First-principles data

At the DFT-PBE level, tetragonal TiCoRuTa (P4mm, no. 99) shows a N(E) within ~0.2 eV of EF of 0.700 states/eV per atom, a ⟨vF⟩ of 2.892 10⁵ m/s, a near-EF spin polarization of 28.87 %, a free-carrier plasma energy averaged over all directions of 4.149 eV, an intraband plasma frequency ωp (E ∥ ab) of 4.263 eV and an orientation-averaged ρλ product of 12.62 10⁻¹⁶ Ω m².

At the PW91 level, tetragonal AlCo₂La₂As (P4mm, no. 99) (+1.5% isotropic strain within the (001) plane) shows a N(E) within ~0.2 eV of EF of 0.667 states/eV per atom, a near-EF spin polarization of -0.33 % and a maximum spin magnetic moment on a single atom of 0.684 μB.

At the DFT (LDA) level, ZrMoGeSi3 (Amm2) shows a N(E) within ~0.2 eV of EF of 0.387 states/eV per atom.

According to DFT-PBEsol, L10 AuAg (P4/mmm, no. 123) (uniaxial [100] strain of +2%, laterally clamped) has a N(E) within ~0.2 eV of EF of 0.279 states/eV per atom, a ⟨vF⟩ of 12.45 10⁵ m/s, an E_strain of 3.435 meV/atom and a stress along the uniaxial loading direction (positive for tension) of 3.346 GPa.

According to DFT-PBE, hexagonal TaHfN₂ (P6̄m2, no. 187) has a N(E) within ~0.2 eV of EF of 0.331 states/eV per atom.

According to DFT-PBEsol, monoclinic NiPd₃Ge₂Si₂ (Pm, no. 6) (+2% equibiaxial strain in (001), other strain components zero) has a N(E) within ~0.2 eV of EF of 0.268 states/eV per atom, an E_strain of 11.96 meV/atom and an average in-plane normal stress (+ tensile, − compressive) of 6.339 GPa.

According to PW91, L11 CuPt (remark: doubtful) has a N(E) within ~0.2 eV of EF of 0.421 states/eV per atom.

At the DFT (LDA) level, trigonal NbTiN₂ (P3m1, no. 156) shows a N(E) within ~0.2 eV of EF of 0.702 states/eV per atom and a ⟨vF⟩ of 2.849 10⁵ m/s.

According to AM05, rhombohedral NiCo₃Si₄ (R3, no. 146) (uniaxial strain ∥ [0001]: -1.2%) has a N(E) within ~0.2 eV of EF of 0.386 states/eV per atom, an E_strain of 1.618 meV/atom and a stress along the uniaxial loading direction (positive for tension) of -4.159 GPa.

At the DFT-PBEsol level, Sr2ZrMnO6 (P4/mmm) (remark: doubtful) shows a N(E) within ~0.2 eV of EF of 0.159 states/eV per atom and a near-EF spin polarization of 90.42 %.

According to DFT-PBEsol, tetragonal MoReO₆ (P4/mmm, no. 123) (uniaxial strain ∥ [100]: -1%) has a N(E) within ~0.2 eV of EF of 0.156 states/eV per atom, an E_strain of 2.664 meV/atom and a stress along the uniaxial loading direction (positive for tension) of -6.516 GPa.

At the DFT-r2SCAN level, monoclinic NiPtCo₂Si₄ (Pm, no. 6) shows a N(E) within ~0.2 eV of EF of 0.214 states/eV per atom.

According to WC, orthorhombic ordered Ta₀.₅Nb₀.₅N (Pmmn, no. 59) (10 GPa) has a N(E) within ~0.2 eV of EF of 0.410 states/eV per atom.

At the PBE+SOC level, Pd2GeSi (Pmc21) (+5.4% shear strain between [001] and [100]) shows a N(E) within ~0.2 eV of EF of 0.286 states/eV per atom.

According to DFT-PBE, CsCl-type ruthenium monosilicide (+1% isotropic strain within the (001) plane) has a N(E) within ~0.2 eV of EF of 0.124 states/eV per atom.

At the DFT-PBEsol level, tetragonal ordered Zr₀.₅Ti₀.₅S₂ (I4̄m2, no. 119) (+2% equibiaxial strain in (110), other strain components zero) (remark: doubtful) shows a N(E) within ~0.2 eV of EF of 0.085 states/eV per atom.

At the DFT-r2SCAN level, palladium (Pd) shows a N(E) within ~0.2 eV of EF of 2.064 states/eV per atom, a ⟨vF⟩ of 2.891 10⁵ m/s, a G_VRH of 42.14 GPa, a Young's modulus (Voigt–Reuss–Hill average) of 117.5 GPa, a C11 of 216.4 GPa and a C12 of 170.5 GPa. Experiment gives it a shear modulus of 43 GPa (polycrystal, coarse-grained, fully dense), a Young's modulus of 117 GPa (fcc), a C11 of 222.13 GPa (single crystal, 293 K, ultrasonic) and a C12 of 176.04 GPa (fcc, single crystal, 300 K, adiabatic).

According to DFT-PBE, trigonal GaAuO₂ (P3m1, no. 156) (remark: doubtful) has a N(E) within ~0.2 eV of EF of 0.329 states/eV per atom.

According to LDA (VWN), cubic ReTiCa₂O₆ (Fm3̄m, no. 225) has a N(E) within ~0.2 eV of EF of 0.401 states/eV per atom.

At the DFT-PBEsol level, monoclinic Sn₂Mn₃V₃ (Pm, no. 6) (2.5 GPa) shows a N(E) within ~0.2 eV of EF of 0.806 states/eV per atom, a near-EF spin polarization of 5.32 % and a maximum spin magnetic moment on a single atom of 1.542 μB.

At the rev-vdW-DF2 level, NiMo (P-6m2) (on the lattice of NiFe) shows a N(E) within ~0.2 eV of EF of 0.735 states/eV per atom, a ⟨vF⟩ of 5.947 10⁵ m/s and a maximum spin magnetic moment on a single atom of 0.000 μB.

At the DFT-PBEsol level, cubic vanadium carbide (VC) (Fm3̄m, no. 225) (with the lattice vectors of TiC) shows a N(E) within ~0.2 eV of EF of 0.661 states/eV per atom, a ⟨vF⟩ of 4.130 10⁵ m/s, a G_VRH of 157.6 GPa, a Young's modulus (Voigt–Reuss–Hill average) of 369.9 GPa, a C11 of 386.6 GPa and a C12 of 90.10 GPa. As measured, unstrained VC (Fm-3m) has a shear modulus of 157 GPa (298 K) and a Young's modulus of 422 GPa.

According to DFT-PBE, awaruite (FeNi₃) has a N(E) within ~0.2 eV of EF of 0.725 states/eV per atom, a near-EF spin polarization of -59.09 % and a maximum spin magnetic moment on a single atom of 2.855 μB. When it is measured, the ordered moment is 2.97 μB (Cu3Au type (L1_2), for Fe, 298 K, neutron diffraction and magnetization).

According to r2SCAN+rVV10, ZrSi4CGe4 (Imm2) has a N(E) within ~0.2 eV of EF of 0.201 states/eV per atom.

At the optB88-vdW level, hexagonal hafnium lead carbide (Hf₂PbC) (P6₃/mmc, no. 194) shows a N(E) within ~0.2 eV of EF of 0.369 states/eV per atom.

According to PBEsol+D3(BJ), AuCuSb (Pmm2) (-1% biaxial strain in the (001) plane) has a N(E) within ~0.2 eV of EF of 0.371 states/eV per atom.

At the SCAN level, hexagonal TiAgSc₂N₄ (P6̄m2, no. 187) shows a N(E) within ~0.2 eV of EF of 0.166 states/eV per atom.

According to DFT-PBE, platinum (Pt) has a N(E) within ~0.2 eV of EF of 1.885 states/eV per atom, a ⟨vF⟩ of 4.117 10⁵ m/s, a G_VRH of 62.84 GPa, a Young's modulus (Voigt–Reuss–Hill average) of 174.3 GPa, a C11 of 322.8 GPa and a C12 of 224.5 GPa. In the lab, it shows a shear modulus of 64.1 GPa, a Young's modulus of 172 GPa (fcc), a C11 of 346.7 GPa (fcc, 298 K) and a C12 of 251 GPa (fcc).

At the BLYP level, bcc lithium metal shows a N(E) within ~0.2 eV of EF of 0.478 states/eV per atom, a ⟨vF⟩ of 8.318 10⁵ m/s, a free-carrier plasma energy averaged over all directions of 6.776 eV and an orientation-averaged ρλ product of 9.242 10⁻¹⁶ Ω m². In experiments on it, the plasma energy is 6.4 eV (by fitting optical data).

According to PBE+D3(BJ), Sn (Pm-3m) (at 1 GPa) (remark: doubtful) has a N(E) within ~0.2 eV of EF of 0.565 states/eV per atom and a ⟨vF⟩ of 13.43 10⁵ m/s.

According to PBE+D3(BJ), SbVAs2F2 (P-6m2) (-4.5% biaxial strain in the (0001) plane) has a N(E) within ~0.2 eV of EF of 0.438 states/eV per atom, an E_strain of 49.20 meV/atom and an average in-plane normal stress (+ tensile, − compressive) of -10.90 GPa.

According to optB88-vdW, cubic gold(I) bromide (AuBr) (Fm3̄m, no. 225) has a N(E) within ~0.2 eV of EF of 0.435 states/eV per atom, a ⟨vF⟩ of 3.693 10⁵ m/s, a G_VRH of 5.77 GPa, a Young's modulus (Voigt–Reuss–Hill average) of 16.71 GPa, a C11 of 66.40 GPa and a C12 of 47.28 GPa.